Task: estimate the DFT (r2SCAN) result for PdAg2Cu3Sn6 [P3m1] (-1% [0001] uniaxial strain).
Answer: volume 20.2 Å³ per atom

Q: What does PET-MAD-S 1.6 (machine-learned potential) give for ScTiHfN [P-3m1] (remark: without LO-TO splitting)?
A: The top optical phonon is 496 cm⁻¹.

Q: What does DFT (r2SCAN) give for Ag2TlO4 [I41/a]?
A: The density is 9.035 g/cm³, the mean distance to the nearest neighbour is 2.093 Å, the lattice constant a is 5.878 Å, the lattice constant c is 10.30 Å and the mean distance from the Tl site to its 8 nearest neighbours is 2.433 Å.

Q: What does r2SCAN+D3(BJ) give for Ag4TeF2 [I4/mmm]?
A: The energy of formation is -0.47 eV per atom.

Task: estimate the DFT (r2SCAN) result for ZnCrF6 [R-3].
Answer: largest spin moment on one atom 1.732 μB

Task: estimate the rVV10 result for AsOI [P-1].
Answer: volume 25.4 Å³ per atom

In experiments on Ba2IrO4 (I4/mmm), the band gap is 0.11 eV (film, 295 K, optical absorption edge).
Task: estimate the r2SCAN+SOC result for Ba2IrO4 [I4/mmm].
Answer: computed band gap 0.00 eV

Q: What does rev-vdW-DF2 give for Sc4ZrAu [P4/mmm] (remark: doubtful: it includes the strain energy of another functional's geometry)?
A: The energy of formation is -0.23 eV per atom.

Q: What does DFT (r2SCAN) give for Ag3Pd2Sn [C2]?
A: The shortest distance from Pd to its first shell of neighbours is 2.787 Å and the longest distance from Pd to its first shell of neighbours is 2.955 Å.

Q: What does DFT-PBEsol give for InGaP2 [R3m] (R3m-ordered, unlike-pair fraction 12%)?
A: The energy relative to the R3m order with 25% unlike pairs is -0.435 meV/atom.

Task: estimate the HSE06+D3(BJ) result for C50H56F4N4O2 [P-1] (remark: doubtful: the cell isn't fully relaxed).
Answer: energy of formation -0.14 eV per atom

Q: What does r2SCAN+SOC give for NbCo4Al3 [I4/mmm]?
A: The net moment is 0.28 μB per atom.

Task: estimate the vdW-DF result for Ta6Te3S [Amm2] (at 4 GPa) (remark: doubtful).
Answer: density of states within about 0.2 eV of the Fermi level 0.604 states/eV per atom

Q: What does LDA (VWN) give for W2Mo2S5Te3 [P3m1] (remark: doubtful: the gap is so narrow that the bands may be crossed or inverted)?
A: The computed band gap is 0.04 eV.

Q: What does TASK give for Ga2Al2BAs5 [P1] (P1-ordered, unlike-pair fraction 63%)?
A: The mean electron mass is 0.32 electron masses.

Task: estimate the HISS+SOC result for Sc2AuTl [P4/mmm].
Answer: computed band gap 0.00 eV

Task: estimate the TM result for MgTiGa2 [P4/mmm].
Answer: density of states within about 0.2 eV of the Fermi level 0.358 states/eV per atom and mean Fermi velocity 5.447 10⁵ m/s

Q: What does DFT (r2SCAN) give for MgZnO2 [Cm]?
A: The volume is 11.8 Å³ per atom.

Task: estimate the AM05 result for CsRbK2Cl4 [P2/m].
Answer: mean electron mass 0.45 electron masses

Task: estimate the PET-OMat-S (machine-learned potential) result for Ge5Se4Te [Immm].
Answer: energy of formation -0.17 eV per atom

Q: What does DFT (LDA) give for Ti4CN3 [Cmmm]?
A: The density of states within about 0.2 eV of the Fermi level is 0.369 states/eV per atom.

Q: What does r2SCAN+rVV10 give for Sc2CdGeO5 [P3m1] (remark: doubtful)?
A: The hole mass (harmonic mean over directions) is 2.154 m_e.

Q: What does DFT (LDA) give for La2ZnSi [P4/mmm]?
A: The mean Fermi velocity is 3.261 10⁵ m/s.

Q: What does r2SCAN+rVV10 give for CoNi3Au2Sn8 [Pm] (cell parameters taken from CoPd3Au2Sn8)?
A: The density of states within about 0.4 eV of the Fermi level is 0.419 states/eV per atom.